1T-HfSe2 [P-3m1], sheet, 4 layers | HSE06@PBE | calculated lowest direct bandgap: 2.382 eV [measured: bulk HfSe2 (1T, P-3m1): smallest direct gap 2.02 eV (reflectivity)]
C1 Nb2 O2 Se1 (100) [No. 4], d_slab = 5.4 Å | DFT-PBEsol | mean NN distance: 1.970 angstrom | z_max − z_min of the slab's atomic positions: 5.098 angstrom | shortest nearest-neighbor distance: 1.873 angstrom
As1 B2 N1 (010) [No. 8], d_slab = 8.4 Å | DFT-PBE | electron affinity: 4.2 eV
Sc2 Se1 Te2 [No. 166], 2D slab, 2L | optB86b-vdW | ionization potential (IP): 5.3 eV
GaAlAsSb [P3m1], (11-20) surface, 4.2 Å film | PET-OMAD-S (machine-learned potential) | surface formation energy: 0.5 J m-2
Al2 As2 B1 Ga1 Sb2 [No. 8] | PET-OMat-S (machine-learned potential) | E_form: -0.1 eV per atom
K3 P1 [No. 194], Va_K⁰ defect (9-fold site), 24 atoms per supercell | DFT (LDA) | highest spin moment of any atom: 0.080 μB
Ag, (10-10) film, about 10 Å thick, with Cu for the outermost Ag | DFT-PBEsol | density of electronic states g(E) within roughly 0.2 eV on either side of the Fermi level: 0.300 states/eV per atom
CdAl2HfO6 [P-3m1], Zn substituting for Cd, 1 in 4 | PBE0@PBE | calculated widest band gap in the vicinity of the Fermi level: 4.186 eV | calculated electronic gap between occupied and empty levels: 4.186 eV
ZrTiNbN3 [Imm2], (010) surface, 4.4 Å film | DFT-PBE | density of electronic states g(E) within roughly 0.2 eV on either side of the Fermi level: 0.511 states/eV per atom
TiRuSi [Pnma] | PET-OMat-S (machine-learned potential) | E_form: -0.8 eV per atom
Al2 Ga2 N3 P1 [No. 25], Va_N⁰ defect (site 2 of 3), supercell size: 32 atoms, reference: pure elements | SevenNet-l3i5 (machine-learned potential) | E_form: 3.3 eV
Mo2STe3 [Pmc21], sheet, 1 layer | HSE06@PBE | calculated lowest direct bandgap: 1.705 eV
Bi1 Cl12 Y3 [No. 229] | DFT (LDA) (remark: doubtful) | direction-averaged hole mass mh (harmonic mean): 1.709 m₀
Ga4 In1 N8 Sc2 Y1 [No. 119] | MACE-MPA-0 (machine-learned potential) | modulus of rigidity (Hill average): 36.54 GPa | Hill Young's modulus EH: 98.78 GPa | highest zone-center phonon frequency of the computed cell: 617.5 cm-1 | InGa₂ScN₄–YGa₂ScN₄ mixing energy (P-42m endmembers as reference): 2.689 meV per atom
chalcopyrite CuInS₂ [No. 122] | DFT (LDA) (remark: doubtful: it includes the strain energy of another functional's geometry) | E_form: -0.6 eV per atom [measured: formation enthalpy -222 kJ/mol, or -0.574 eV per atom (give or take 0.034, from 902 to 1,110 K, by Knudsen-cell mass spectrometry)]
WC-type MoP (11-20), d_slab = 9.6 Å | DFT-PBEsol | vacuum work function: 4.6 eV
C1 Li2 N2 [No. 139] | PBE0@PBE | calculated lowest direct bandgap: 5.572 eV
Mg1 O4 Zn3 [No. 156] | DFT (LDA) | a: 3.213 angstrom | unit-cell edge length c: 10.25 angstrom
C3 Ge1 Si2 [No. 156], P_Si defect (3-fold site), 1 out of 8 | GFN1-xTB (tight binding) | calculated widest band gap in the vicinity of the Fermi level: 0.863 eV | calculated electronic gap between occupied and empty levels: 0.000 eV
SrAlSnH [P3m1], Si substituting for Sn, 1 in 9 | DFT-PBEsol | calculated widest band gap in the vicinity of the Fermi level: 0.638 eV | calculated electronic gap between occupied and empty levels: 0.638 eV
C5 Hf2 Si3 [No. 8] | DFT-r2SCAN | a: 5.658 angstrom | unit-cell parameter b: 3.267 angstrom | unit-cell edge length c: 13.69 angstrom
BiSb3Se2Te4 [Cm], sheet, 2 layers | PBE+D3 | ionization potential (IP): 4.8 eV
Ge1 Si3 Ta1 W1 (010) [No. 38], d_slab = 4.6 Å | DFT-PBEsol | surface formation energy: 2.2 J m-2
Al2 Ga4 S3 Se9 Tl6 [No. 8] | PBE+D3(BJ) | E_form: -0.3 eV per atom
B20 NiSi [P213], (001) surface, 9.0 Å film | DFT-r2SCAN | vacuum work function: 4.8 eV [measured: NiSi (Pnma): work function 4.82 eV]
S1 Se1 Sn2 (100) [No. 31], d_slab = 8.2 Å | DFT-PBE | electron affinity: 4.1 eV
Ca2 F6 Pb1 (10-10) [No. 164], d_slab = 10.4 Å | PBE0@PBE | ionization potential (IP): 8.3 eV
La1 Ni1 Si1 (110) [No. 109], d_slab = 4.4 Å | DFT-PBEsol | vacuum work function: 3.0 eV
C1 Ge1 Si2 (110) [No. 122], d_slab = 3.5 Å | SevenNet-0 (machine-learned potential) | surface formation energy: 0.7 J m-2
Zr2CAl MAX phase [P63/mmc], (10-10) surface, 11.4 Å film | DFT-PBE | density of electronic states g(E) within roughly 0.2 eV on either side of the Fermi level: 0.605 states/eV per atom
RuIr2NiSi8 [P2/m] | PET-OMat-S (machine-learned potential) | mean atomic volume: 15 Å³ per atom